compound	space group	case	measured	theory	remark	result
RuLiC2O6	R-3	-	-	DFT-HSE06	-	Hill-averaged shear modulus G_H 46.24 GPa; E_VRH 117.0 GPa; stiffness matrix element C11 211.8 GPa; stiffness matrix element C12 62.80 GPa; stiffness matrix element C13 35.80 GPa; stiffness matrix element C33 105.5 GPa
RuLuBa2O6	Fm-3m	relaxed from P-1	-	rSCAN	not the ground state; doubtful: it includes the strain energy of another functional's geometry	total-energy difference E − E_Fm-3m 0.01 meV/atom
Cu4AgPt2Ru	R-3m	+1% biaxial strain parallel to (11-20)	-	DFT-PBEsol	-	mean atomic volume 13.4 Å^3/atom
Nb3WPt8	Immm	-	-	DFT-PBEsol	-	DOS near E_F (about ±0.4 eV) 0.508 states/eV per atom
Rh2CoPb	I4/mmm	-	-	vdW-DF2	-	mean atomic volume 17.2 Å^3/atom
Rh3Co8	C2/m	-	-	SevenNet-0 (machine-learned potential)	-	Hill-averaged shear modulus G_H 58.82 GPa; E_VRH 161.0 GPa; VRH Poisson's ratio 0.369; polycrystalline longitudinal sound velocity 5.311 km/s; shear sound speed (polycrystalline) 2.421 km/s; Debye temperature derived from elastic moduli 357.5 K
SiH3BrClF	Pnma	-	-	DFT (LDA)	-	calculated lowest direct bandgap 2.067 eV
ZnPt2Ca2	Immm	-	-	PET-OMat-S (machine-learned potential)	-	Hill-averaged shear modulus G_H 33.08 GPa; E_VRH 86.97 GPa; VRH Poisson's ratio 0.315; polycrystalline longitudinal sound velocity 3.842 km/s; shear sound speed (polycrystalline) 1.998 km/s; Debye temperature derived from elastic moduli 239.5 K
SrBa3Si2O8	Amm2	-	-	DFT-r2SCAN	-	mean atomic volume 13.6 Å^3/atom
Re2TiS4Se2	P3m1	under an applied pressure of 4 GPa	-	rev-vdW-DF2	-	DOS near E_F (about ±0.2 eV) 0.745 states/eV per atom
Mo2InGaO8	Imm2	-	-	PBEsol+DMFT	-	highest long-lived on-site d-electron moment in the paramagnetic (PM) phase 1.384 μ_B; largest instantaneous d-electron local moment 1.968 μ_B
C3H6N10O3	P1	at 4 GPa	-	PBEsol+D3(BJ)	doubtful	m_e* 4.75 m₀
Tl2Te	P-3m1	-	-	DFT-HSE06	-	calculated lowest direct bandgap 0.888 eV
PdMnP	P-62m	ferromagnetic alignment	-	HSE12s	-	calculated band-gap energy 0.00 eV
GeSi12C	R3m	-	-	MACE-MPA-0 (machine-learned potential)	-	lowest optical-branch frequency at the BZ center (negative for an imaginary mode) 53.75 1/cm
orthorhombic-I ZrO2	Pbca	-1.6% biaxial strain parallel to (001)	unstrained ZrO2 (P21/c): volume = 11.72 Å³/atom (diffraction)	DFT-r2SCAN	-	mean atomic volume 11.1 Å^3/atom
Pd4La2Si4ON	P4/mmm	-	-	DFT-PBEsol	-	mass density 7.242 g/cm3; average distance from each atom to its closest neighbor 2.126 Å; a-axis lattice constant 4.016 Å; c 12.02 Å; average Pd-site bond length (4 nearest neighbors) 2.381 Å
In2LaPt	Cmcm	-	-	r2SCAN+SOC	doubtful: it includes the strain energy of another functional's geometry	ΔE_f -0.89 eV per atom
CoSe2	C2/m	under an applied pressure of 9 GPa	CoSe2 (Pa-3) at ambient pressure: band gap = 0 eV (a metal, no gap)	DFT-HSE06	-	calculated band-gap energy 0.00 eV
Ir6NbHf	Fm-3m	-	-	SevenNet-0 (machine-learned potential)	-	mean atomic volume 15.3 Å^3/atom
Fe2P-type Pd2Si	-	-	band gap = 0 eV (a metal, no gap)	DFT-HSE06	-	calculated band-gap energy 0.00 eV
Mn2Al	P-62m	-	-	DFT-PBEsol	-	ΔE_f 0.04 eV per atom
V6GaN	R-3	-	-	MACE-MPA-0 (machine-learned potential)	-	ΔE_f -0.38 eV per atom
Cr2Hf2C3	R3m	-	-	MACE-MPA-0 (machine-learned potential)	-	ΔE_f -0.41 eV per atom